Simulation summary

Crystal & Symmetry & System & Functional & Result & expt. \\
\hline
Li4CoF7 & F-43m & - & r2SCAN+U & volume per atom 12 A^3/atom & - \\
O1 Zr3 & No. 167 & - & r2SCAN meta-GGA & volume per atom 18 A^3/atom & volume 17.83 Å³/atom (diffraction) \\
Mg1 O5 Zr2 & No. 63 & - & HSE06 hybrid DFT & highest zone-centre vibrational wavenumber from HSE06, excluding the LO shift 736 cm⁻¹; HSE06 differential Raman cross section per unit volume of the most intense peak above 50 cm⁻¹ 88.4 10⁻⁹ per cm and steradian; HSE06 differential Raman cross section per unit volume summed over all non-LO lines above 50 cm⁻¹ 372.7 10⁻⁹ per cm and steradian; fraction of the total integrated Raman intensity in the strongest peak (HSE06) 24 %; dominant Raman peak frequency from the HSE06 hybrid functional 616 cm⁻¹ & - \\
Al1 Lu3 O6 & No. 36 & - & r2SCAN+rVV10 & hydrostatic piezoelectric coefficient d$_{h}$ 0.0 pC/N; minimum principal strain per unit electric field along the polar axis -1.4 pC/N; largest shear component of the piezoelectric tensor d$_{ij}$ 6.6 pC/N; maximum thickness-shear electromechanical coupling coefficient k² 2.3 % & - \\
Ba8 O27 Sb10 & No. 146 & gap: own, wavelength: 248, period: 100, width: 30, height: 150 & Meep, on r2SCAN & wire grid polarizer contrast ratio at 248 nm 15.3 dB; optical transmission through the wire-grid polarizer (WGP) at 248 nm 56 % & - \\
Al1 Te1 & No. 194 & - & r2SCAN+rVV10 & mass per unit volume 4.08 g/cm^3; energy relative to competing phases 3 meV atom⁻¹; E$_{coh}$ 3.55 eV per atom & - \\
wurtz-stannite Ag$_{2}$CdSnS$_{4}$ & - & - & r2SCAN meta-GGA & formation energy from the elements -0.5 eV per atom & Ag2CdSnS4 (phase not stated): formation enthalpy -383.3 kJ/mol (298 K) \\
elpasolite Cs$_{2}$AgSbCl$_{6}$ & - & - & r2SCAN+rVV10 & volume per atom 30 A^3/atom & volume 30.32 Å³/atom (213 K, diffraction) \\
Cr4 K2 O13 & No. 7 & - & r2SCAN meta-GGA & formation energy from the elements -1.9 eV per atom & - \\
Ag3 Pt1 Y4 & No. 229 & - & r2SCAN meta-GGA & mass per unit volume 7.91 g/cm^3; energy relative to competing phases 27 meV atom⁻¹; E$_{coh}$ 4.41 eV per atom; D(E$_{F}$) 0.58 per eV per atom & - \\
Ag2 Hg1 S2 Se2 Si1 & No. 5 & - & DD-r2SCANH with spin-orbit coupling & calculated VBM–CBM gap 1.5 eV & - \\
Cu2 Mg1 Se4 Si1 & No. 31 & - & r2SCAN, quasi-harmonic to first order & thermal expansion coefficient along the c axis at room temperature calculated with r2SCAN 7.9 ppm/K & - \\
Sb1 Sc1 Te3 & No. 62 & - & Boltzmann equation in r2SCAN+rVV10 & proportion of κ$_{L}$ due to wave-like phonon tunnelling at room temperature (Boltzmann equation, r2SCAN) 6.32 %; r2SCAN Boltzmann-transport lattice thermal conductivity anisotropy (highest/lowest direction) at room temperature 4.92; smallest eigenvalue of the κ$_{L}$ tensor at room temperature (r2SCAN-BTE) 0.44 W/mK; average phonon linewidth-to-frequency ratio at room temperature from the Boltzmann transport equation with r2SCAN 2.09 %; average lattice thermal conductivity at room temperature (r2SCAN+rVV10) 1.13 W/mK & - \\
Hg1 O1 Zr3 & No. 63 & - & phonons alone in r2SCAN, at 300 K & electron MFP at room temperature from r²SCAN 3.3 nm & - \\
Ga1 O6 Y3 & No. 36 & - & r2SCAN meta-GGA & calculated VBM–CBM gap 4.4 eV & band gap 5.49 eV (powder, UV-visible absorption) \\
As1 Ga4 P3 & No. 215 & - & r2SCAN meta-GGA & bulk modulus B$_{0}$ 84 GPa & - \\
tri-alpha-PbO2-type ZnTa$_{2}$O$_{6}$ & - & - & r2SCANh & high-frequency dielectric constant 4.76; min. optical phonon freq. (Γ point) 34 cm⁻¹; frequency of the highest optical mode at the Γ point (LO–TO splitting included) 905 cm⁻¹ & - \\
Br6 Cu1 S2(011) & No. 2 & - & r2SCAN+rVV10 & surface formation energy 0.2 J m⁻² & - \\
Ge6 Hf1 Mn6 & No. 191 & - & r2SCAN, with independent particles & film extinction coefficient at 365 nm 2.49; index of refraction of the film at 365 nm 3.09 & - \\
Cd4 S5 Zn1 & No. 160 & - & r2SCAN+rVV10 & formation energy from the elements -0.8 eV per atom & - \\
In2 S5 Sr2 & No. 164 & - & r2SCAN+rVV10 & a-axis lattice thermal conductivity at room temperature (r2SCAN, phonon BTE) 7.20 W/mK; lattice thermal cond. κ$_{latt}$ ∥ b (T = 300 K, r2SCAN, Boltzmann eq.) 7.20 W/mK; r2SCAN BTE lattice thermal conductivity along c at room temperature 1.69 W/mK; phonon mean free path at 50% cumulative lattice thermal conductivity at room temperature (BTE, r2SCAN) 28.6 nm; Tr(κ$_{L}$)/3 of the isotopically pure material at room temperature (BTE, r2SCAN functional) 5.39 W/mK; proportion of heat-carrying phonon scattering due to four-phonon interactions in an r2SCAN BTE calculation at room temperature 11.2 % & - \\
Al2 O11 Te4 & No. 14 & - & HSE06 hybrid DFT & formation energy from the elements -1.6 eV per atom & - \\
Si1 W2 & No. 140 & - & optB86b-vdW & magnetization M 0.0 Bohr magnetons per atom & - \\
chalcopyrite CuAlS$_{2}$(110) & - & - & r2SCAN+rVV10 & ionization potential 5.7 eV & - \\